First-principles data

Task: estimate the rev-vdW-DF2 result for YScN2 (Pmmn) (-0.75% biaxial strain in the (001) plane) (remark: doubtful: the gap is so narrow that the bands may be crossed or inverted).
Answer: calculated direct gap E_g,dir 0.030 eV

Q: What does r2SCAN meta-GGA give for BaSrNCl (R3m)?
A: The calculated direct gap E_g,dir is 1.824 eV.

Task: estimate the r2SCAN meta-GGA result for Cs2NaRhI4Br2 (C2/m) (on the lattice of Rb2NaRhI4Br2).
Answer: calculated direct gap E_g,dir 1.661 eV

Experimentally, InGaZnO4 (R-3m) has a band gap of 3.5 eV (single crystal).
Task: estimate the vdW-DF3-opt2 result for IGZO (R3m).
Answer: calculated direct gap E_g,dir 1.104 eV

Q: What does RS-DDH give for HfSn2SiO8 (I-4m2)?
A: The calculated direct gap E_g,dir is 4.883 eV.

Q: What does DFT (PBEsol) give for Na3Li3TePo2 (Imm2) (+0.75% uniaxial strain along [001])?
A: The calculated direct gap E_g,dir is 1.732 eV.

Q: What does HSE06 hybrid DFT give for Rb2PdF2Br2 (Pmm2) (on the lattice of Rb2PdF2Cl2)?
A: The calculated direct gap E_g,dir is 2.652 eV.

Task: estimate the DFT (PBEsol) result for CaSc2ZrO6 (R3) (at 7.5 GPa).
Answer: calculated direct gap E_g,dir 4.540 eV

Task: estimate the HSE06+D3(BJ) result for 1T-hafnium disulphide (+1.5% biaxial strain in the (0001) plane, other dimensions held).
Answer: calculated direct gap E_g,dir 2.794 eV

When MgGeN2 (Pna21) is measured, the band gap is 4.28 eV (film, optical transmittance).
Task: estimate the PBE0 result for MgGeN2 (P3m1) (-3% uniaxial strain along [0001]).
Answer: calculated direct gap E_g,dir 2.173 eV

Task: estimate the DFT-LDA result for CdAl4As4S (R3m) (+0.75% biaxial strain in the (0001) plane).
Answer: calculated direct gap E_g,dir 1.487 eV

Q: What does HSE06 hybrid DFT give for SrLiN (I4mm)?
A: The calculated direct gap E_g,dir is 2.020 eV.

Task: estimate the MS-B86bl result for ordered BaS0.25Se0.75 (R-3m).
Answer: calculated direct gap E_g,dir 2.515 eV

Task: estimate the HSE12 result for ZnTaVO6 (P1).
Answer: calculated direct gap E_g,dir 4.647 eV

Q: What does HSEsol give for Ti4Ni4In2BiSb (I-4) (-1% biaxial strain in the (001) plane)?
A: The calculated direct gap E_g,dir is 0.573 eV, the E_strain is 2.918 meV atom⁻¹ and the mean in-plane stress σ_∥ (positive = tensile) is -2.830 GPa.

Task: estimate the GLLB-SC result for LiNbO2 (P63/mmc) (+1% uniaxial strain along [11-20]).
Answer: calculated direct gap E_g,dir 2.233 eV

Task: estimate the r2SCAN meta-GGA result for Rb2KIrF6 (Fm-3m).
Answer: calculated direct gap E_g,dir 3.039 eV

Measurements on unstrained BeSe (zincblende, F-43m) find a smallest direct gap of 5.5 eV (direct gap at zone centre).
Q: What does CAM-B3LYP give for zinc-blende beryllium selenide (-1.2% biaxial strain in the (111) plane)?
A: The calculated direct gap E_g,dir is 8.539 eV, the E_strain is 4.159 meV atom⁻¹ and the mean in-plane stress σ_∥ (positive = tensile) is -2.582 GPa.

Task: estimate the HSEsol result for Ca3SnSe4 (P4/mmm) (-2.4% biaxial strain in the (001) plane).
Answer: calculated direct gap E_g,dir 0.353 eV

Task: estimate the DD-r2SCANH result for BaOCl (C2/m).
Answer: calculated direct gap E_g,dir 6.321 eV

In the lab, BaSi2 (Pnma) shows a smallest direct gap of 1.39 eV (film, 500 nm, 295 K, direct absorption edge from photocurrent spectrum).
Task: estimate the HISS result for BaSi2 (P4332).
Answer: calculated direct gap E_g,dir 0.501 eV

Q: What does TASK give for ordered Mg0.25Hg0.75S0.5Te0.5 (Amm2)?
A: The calculated direct gap E_g,dir is 0.704 eV.

Task: estimate the r2SCAN meta-GGA result for In2Ga2S3Se (P3m1) (at 1.5 GPa).
Answer: calculated direct gap E_g,dir 1.399 eV

Task: estimate the DFT (PBEsol) result for ZnInGaSe3Te (P1).
Answer: calculated direct gap E_g,dir 1.019 eV